First-principles data

Task: estimate the r2SCAN result for orthorhombic CoCr2B2 [Cmmm].
Answer: volume 9.1 Å³ per atom

Task: estimate the r2SCAN result for hexagonal NbKS2 [P6_3/mmc].
Answer: volume 20.1 Å³ per atom
When it is measured, the volume is 19.65 Å³/atom (diffraction).

Q: What does r2SCAN+rVV10 give for NaAc5Se8 [I-4]?
A: The volume is 29.0 Å³ per atom.

Q: What does r2SCAN give for orthorhombic Ti3Zn2O8 [Cmc2_1]?
A: The volume is 10.8 Å³ per atom.

Q: What does r2SCAN give for triclinic Cd10GdNaO8S4 [P1]?
A: The volume is 18.9 Å³ per atom.

Task: estimate the r2SCAN result for triclinic Ir6Mg5CuCa12O36 [P-1].
Answer: volume 11.4 Å³ per atom

Q: What does PBEsol give for TaMo2C3 [P63/mmc]?
A: The volume is 10.5 Å³ per atom.

Q: What does r2SCAN give for tetragonal Hf3ScMg4N8 [P-4m2]?
A: The volume is 11.1 Å³ per atom.

Q: What does r2SCAN give for tetragonal W3B4 [P-4m2]?
A: The volume is 9.7 Å³ per atom.

Task: estimate the r2SCAN result for tetragonal Pt2NiMg [P4/mmm].
Answer: volume 14.1 Å³ per atom

Task: estimate the r2SCAN result for BaFe2Al9 [P6/mmm].
Answer: volume 18.1 Å³ per atom

Q: What does r2SCAN+U+rVV10 give for cubic Ni2Y2O7 [Fd-3m]?
A: The volume is 10.7 Å³ per atom.

Task: estimate the r2SCAN result for hexagonal Nb4CaO11 [P6_322].
Answer: volume 12.9 Å³ per atom

Q: What does r2SCAN+rVV10 give for monoclinic ReVZrO8 [P2_1]?
A: The volume is 12.4 Å³ per atom.

Task: estimate the r2SCAN result for monoclinic Mn2Cu3Sr3O4S3 [P2].
Answer: volume 15.6 Å³ per atom

Task: estimate the r2SCAN+rVV10 result for orthorhombic SnPb3Te4 [Pmm2].
Answer: volume 33.7 Å³ per atom

Q: What does r2SCAN give for tetragonal EuNdON [P4/mmm]?
A: The volume is 16.5 Å³ per atom.

Task: estimate the r2SCAN+rVV10 result for tetragonal NbZrSe [P4/nmm].
Answer: volume 20.1 Å³ per atom

Q: What does r2SCAN give for hexagonal Be3BaO4 [P6_322]?
A: The volume is 10.8 Å³ per atom.

Q: What does r2SCAN give for orthorhombic Mo3N [Amm2]?
A: The volume is 12.9 Å³ per atom.

Task: estimate the r2SCAN result for orthorhombic CoWSi [Pnma].
Answer: volume 12.3 Å³ per atom

Task: estimate the r2SCAN result for triclinic LiSr5Ag5MnAs6O24 [P1].
Answer: volume 14.5 Å³ per atom

Q: What does r2SCAN give for orthorhombic Ir2Ti3O10 [Pmma]?
A: The volume is 10.5 Å³ per atom.

Task: estimate the r2SCAN+rVV10 result for KSc3In2Se6 [C2/m].
Answer: volume 25.2 Å³ per atom